Simulation summary

compound, symmetry, system, observed, method, remark, result
SrRu2S6, "P-31m, trigonal", -, -, PBEsol, -, shear modulus (Hill average) 51.11 GPa; Young's modulus (Hill average) 131.0 GPa; elastic constant C11 185.3 GPa; elastic constant C12 101.9 GPa; elastic constant C13 58.78 GPa; elastic constant C33 126.2 GPa
rock-salt cadmium monoxide, -, +2.25% strain applied along the [001] axis, unstrained CdO (Fm-3m): volume 12.95 Å³/atom (diffraction), PBEsol, -, volume 13.1 Å³ per atom
Cu2Mn2TeO6, "C2/m, monoclinic", -, -, r2SCAN, not the ground state, mean distance from the Mn site to its 6 nearest neighbours 2.067 Å
Ga2B2N3As, "P3m1, trigonal", -, -, r2SCAN+rVV10, -, density of states within about 0.2 eV of the Fermi level 0.219 states/eV per atom